Calculated properties

formula & symmetry & system & functional & remark & result & measured \\
\hline
La$_{3}$TiSc$_{2}$O$_{9}$ & Cmmm & - & DFT (r2SCAN) & - & calculated density 5.911 g/cm³; mean nearest-neighbor separation 2.115 Å; cell parameter a 5.725 Å; lattice parameter b 17.19 Å; c lattice constant 3.987 Å; average of the 6 shortest interatomic distances from the Sc site 2.048 Å & - \\
tetragonal rutile tin dioxide & - & -1.5% (001) biaxial strain & rigid-ion Morse (force field) & without LO-TO splitting & maximum zone-center phonon frequency (no LO-TO splitting) 893 cm⁻¹ & unstrained SnO2 (rutile, P42/mnm): highest zone-centre phonon = 777 cm⁻¹ (single crystal, B2g mode) \\
TaNb$_{3}$O$_{8}$ & Pmmm & +2% (010) biaxial strain & SevenNet-0 (machine-learned potential) & - & strain energy E$_{s}$ 13.10 meV per atom; mean biaxial stress (tension positive) 8.263 GPa & - \\
MnP-type iridium monosilicide & - & - & LAK & - & calculated E$_{g}$ 0.00 eV & - \\
rock-salt TiN & Fm-3m & - & PET-OMat-S (machine-learned potential) & without LO-TO splitting & maximum zone-center phonon frequency (no LO-TO splitting) 486 cm⁻¹ & - \\
MnFe2Co2Ni7 & Pmmm & -1% biaxial strain in the (001) plane & MEAM (force field) & - & cell volume per atom 11.1 Å³ per atom & - \\
V$_{2}$Ag$_{4}$GaSi & R$\bar{3}$m & using the Mn$_{2}$Ag$_{4}$GaSi cell parameters & DFT (PBEsol) & - & N(E) within ~0.2 eV of E$_{F}$ 0.953 states/eV per atom; spin polarisation of the electronic states near the Fermi level 65.89 %; max. atomic spin moment m$_{s}$ 2.186 Bohr magnetons & - \\
cubic perovskite SrVO$_{3}$ & - & - & DFT (r2SCAN) & - & N(E) within ~0.2 eV of E$_{F}$ 0.282 states/eV per atom; spin polarisation of the electronic states near the Fermi level 87.55 % & - \\
TaBGe2 & P3m1 & - & PET-OMat-S (machine-learned potential) & - & bulk modulus B 94 GPa & - \\
Fe3PtNi2 & P4/mmm & - & LDA (VWN) & - & magnetization M 1.61 μ_B/atom & - \\
Zr$_{3}$Ge$_{3}$N$_{8}$ & R3 & - & DFT (PBEsol) & - & cell volume per atom 12.5 Å³ per atom & - \\
Sc$_{2}$InB$_{2}$N$_{5}$ & R$\bar{3}$m & - & DFT (PBEsol) & - & cell volume per atom 9.2 Å³ per atom & - \\
rhombohedral copper scandium oxide & - & - & DFT (PBEsol) & - & calculated density 4.635 g/cm³; mean nearest-neighbor separation 1.898 Å; cell parameter a 3.198 Å; c lattice constant 17.05 Å; average of the 6 shortest interatomic distances from the Sc site 2.106 Å & a = 3.223, c = 17.071 Å (3-layer polytype, powder X-ray diffraction) \\
RbInTe$_{2}$ & I4/mcm & - & PET-OMat-S (machine-learned potential) & - & cell volume per atom 38.9 Å³ per atom & - \\
Ag$_{2}$InSn & P3m1 & -2% (0001) biaxial strain & DFT (PBEsol) & - & strain energy E$_{s}$ 3.964 meV per atom; mean biaxial stress (tension positive) -1.595 GPa & - \\
alpha-zirconium & - & +1.5% (10$\bar{1}$0) biaxial strain & PW91+SOC & doubtful & avg. Fermi velocity v$_{F}$ 2.846 10⁵ m/s & - \\
Ta6CN2 & C2/m & - & DFT (PBEsol) & - & formation enthalpy -0.87 eV/atom & - \\
Nb$_{2}$SSe$_{3}$ & P$\bar{6}$m2 & - & GFN1-xTB (tight binding) & without LO-TO splitting & maximum zone-center phonon frequency (no LO-TO splitting) 318 cm⁻¹ & - \\
RuCu2Al6 & I4/mmm & at 1.5 GPa & MACE-MPA-0 (machine-learned potential) & - & cell volume per atom 16.3 Å³ per atom & - \\
MnVN$_{2}$Br$_{2}$ & P$\bar{6}$m2 & - & DFT-LDA & - & magnetization M 0.86 μ_B/atom & - \\
rock salt zinc oxide & Fm$\bar{3}$m & +2% uniaxial deformation along [110], cell otherwise fixed & SevenNet-l3i5+D3(BJ) (machine-learned potential) & - & lowest zone-center optical phonon frequency (negative if imaginary) 184.7 cm⁻¹ & - \\
GaAl2P2As & Imm2 & - & DFT (PBE) & - & lowest zone-center optical phonon frequency (negative if imaginary) 98.84 cm⁻¹ & - \\
anatase (titanium dioxide) & - & -1.6% (100) biaxial strain & GFN1-xTB (tight binding) & - & calculated lowest direct band-gap energy E$_{dir}$ 1.675 eV & unstrained TiO2 (anatase, I41/amd): smallest direct gap = 3.98 eV (experiment quoted from earlier work) \\
Ti2SiGe & C2/m & +2% biaxial strain in the (001) plane & DFT (r2SCAN) & - & cell volume per atom 15.6 Å³ per atom & - \\